PBEsol gives ScTl₂InCl₆ (R3, no. 146) (under uniaxial strain of -1.5% in the [11̄00] direction) (remark: without LO-TO splitting) a highest Γ-point phonon frequency of 269 cm⁻¹.
r2SCAN predicts that D022 VPd₃ (I4/mmm, no. 139) (under +4.5% shear between [100] and [001]) (remark: without LO-TO splitting) has a highest Γ-point phonon frequency of 220 cm⁻¹.
HSE06 gives TiRhAl4 (Cmmm) (remark: without LO-TO splitting) a highest Γ-point phonon frequency of 417 cm⁻¹.
r2SCAN gives BeZnSe₂ (Pna2₁, no. 33) (6 GPa) (remark: without LO-TO splitting) a highest Γ-point phonon frequency of 561 cm⁻¹.
PET-MAD-S 1.6+D3(BJ) (machine-learned potential) predicts that CsHg₂InSe₄ (I222, no. 23) (remark: without LO-TO splitting) has a highest Γ-point phonon frequency of 243 cm⁻¹.
HSE06 gives Cs2K2Cd4AsP3 (Cm) (remark: without LO-TO splitting) a highest Γ-point phonon frequency of 297 cm⁻¹.
PET-OMat-S (machine-learned potential) gives KNaCu2Se2 (P-3m1) (remark: without LO-TO splitting) a highest Γ-point phonon frequency of 187 cm⁻¹.
MACE-MPA-0 (machine-learned potential) predicts that Ag2CoSn (P63/mmc) (on the lattice of Mg2CoSn) (remark: without LO-TO splitting) has a highest Γ-point phonon frequency of 178 cm⁻¹.
r2SCAN gives B20 manganese silicide (P2₁3, no. 198) (biaxially strained by +1.5% in the (001) plane) (remark: without LO-TO splitting) a highest Γ-point phonon frequency of 433 cm⁻¹. Experimentally, unstrained MnSi (B20 cubic, P213) has a highest zone-centre phonon of 450.9 cm⁻¹ (single crystal, 40 K, inelastic neutron scattering).
PBEsol predicts that FrBiF₆ (R3̄, no. 148) (remark: without LO-TO splitting) has a highest Γ-point phonon frequency of 531 cm⁻¹.
MACE-MPA-0 (machine-learned potential) predicts that MgCd₃Se₃Te (P3m1, no. 156) (with the lattice vectors of MgZn₃Se₃Te) (remark: without LO-TO splitting) has a highest Γ-point phonon frequency of 319 cm⁻¹.
PET-OMat-S (machine-learned potential) predicts that Ga₃AlPAs₃ (Amm2, no. 38) (remark: without LO-TO splitting) has a highest Γ-point phonon frequency of 362 cm⁻¹.
PBEsol predicts that Hf₂Mo (Cmcm, no. 63) (under uniaxial strain of +1% in the [010] direction) (remark: without LO-TO splitting) has a highest Γ-point phonon frequency of 182 cm⁻¹.
PBEsol gives ScHfPtPd (F-43m) (remark: without LO-TO splitting) a highest Γ-point phonon frequency of 219 cm⁻¹.
HSE06 predicts that PbLaAgSeTe₂ (Cmcm, no. 63) (remark: without LO-TO splitting) has a highest Γ-point phonon frequency of 149 cm⁻¹.
PET-OMat-S (machine-learned potential) gives Pb₃Sn₂SeTe₄ (I4mm, no. 107) (remark: without LO-TO splitting) a highest Γ-point phonon frequency of 129 cm⁻¹.
PBEsol predicts that MgHg₄Se₂Te₃ (R3m, no. 160) (with the lattice vectors of CdHg₄Se₂Te₃) (remark: without LO-TO splitting) has a highest Γ-point phonon frequency of 257 cm⁻¹.
PBEsol predicts that CdZn₄SeTe₄ (R3m, no. 160) (biaxially strained by +2.4% in the (101̄0) plane) (remark: without LO-TO splitting) has a highest Γ-point phonon frequency of 209 cm⁻¹.
PBEsol gives Sr2RuGaO6 (Fm-3m) (remark: not the ground state; without LO-TO splitting) a highest Γ-point phonon frequency of 810 cm⁻¹.
PBEsol gives InRhPdZn (F4̄3m, no. 216) (with the lattice vectors of CdRhPdZn) (remark: without LO-TO splitting) a highest Γ-point phonon frequency of 200 cm⁻¹.
PBEsol gives FrAlO₂ (Fd3̄m, no. 227) (remark: without LO-TO splitting) a highest Γ-point phonon frequency of 866 cm⁻¹.
PBEsol gives Ag₂Pd₂SnSb (P4mm, no. 99) (remark: without LO-TO splitting) a highest Γ-point phonon frequency of 172 cm⁻¹.
r2SCAN gives MnNiO₂ (Cmmm, no. 65) (12 GPa) (remark: without LO-TO splitting) a highest Γ-point phonon frequency of 545 cm⁻¹.
HSE06 predicts that Rh₂Pt (Immm, no. 71) (remark: without LO-TO splitting) has a highest Γ-point phonon frequency of 187 cm⁻¹.
r2SCAN predicts that SrCaPt3Zn (R3m) (at 10 GPa) (remark: without LO-TO splitting) has a highest Γ-point phonon frequency of 263 cm⁻¹.
HSE06 predicts that MoWO₅ (Amm2, no. 38) (remark: without LO-TO splitting) has a highest Γ-point phonon frequency of 759 cm⁻¹.
HSE06 gives InGa3AlN5 (R3m) (+0.8% biaxial strain in the (0001) plane) (remark: without LO-TO splitting) a highest Γ-point phonon frequency of 790 cm⁻¹.
PET-OMat-S (machine-learned potential) gives KNaSrSn (F4̄3m, no. 216) (remark: without LO-TO splitting) a highest Γ-point phonon frequency of 136 cm⁻¹.
HSE06 gives SrCuIn₂Ge (I4mm, no. 107) (remark: without LO-TO splitting) a highest Γ-point phonon frequency of 217 cm⁻¹.
PET-OMat-S (machine-learned potential) predicts that Ta3Cr2 (I4/mmm) (on the lattice of Ta3Mo2) (remark: without LO-TO splitting) has a highest Γ-point phonon frequency of 225 cm⁻¹.
PBEsol predicts that Cs₂SrMgBi₂ (P4̄m2, no. 115) (remark: without LO-TO splitting) has a highest Γ-point phonon frequency of 176 cm⁻¹.
HSE06 gives Y₃PdZn₂ (P4/mmm, no. 123) (remark: without LO-TO splitting) a highest Γ-point phonon frequency of 171 cm⁻¹.